DFT results

manganese phosphorus triselenide (R-3, no. 148) was studied in SCAN, where its lattice constant a equals 6.369 Å and its lattice constant c equals 20.696 Å. As measured, it has a = 6.394, c = 20.019 Å (100 K).
Within rVV10, scacchite (manganese(II) chloride) is found to have a lattice constant a of 3.685 Å and a lattice constant c of 17.304 Å. Experiment gives it a = 3.71 Å.
Within r2SCAN-L, CaF2 (Fm-3m) is found to have a lattice constant a of 5.435 Å. As measured, it has a = 5.46 Å (fluorite, 298 K).
Within revPBE+D3, rutile iridium oxide is found to have a lattice constant a of 4.503 Å and a lattice constant c of 3.173 Å. As measured, it has a = 4.49, c = 3.14 Å (rutile).
Within DFT-HSE06, ThSi2 (P6/mmm) is found to have a lattice constant a of 4.105 Å and a lattice constant c of 4.158 Å. As measured, it has a = 4.136, c = 4.126 Å (AlB2 type, high-temperature phase).
LuPd3 (Pm-3m, no. 221) was studied in DFT-HSE06, where its lattice constant a equals 4.064 Å. As measured, it has a = 4.029 Å (diffraction).
Ag2MoI4O14 (C2/c, no. 15) was studied in LAK, where its lattice constant a equals 12.830 Å, its lattice constant b equals 5.788 Å, its lattice constant c equals 17.721 Å and its cell angle β equals 98.99 degrees.
Within DFT-PBEsol, xenotime erbium phosphate is found to have a lattice constant a of 6.830 Å and a lattice constant c of 5.954 Å. In experiments on it, a = 6.851, c = 5.997 Å (xenotime, single crystal, single-crystal X-ray diffraction).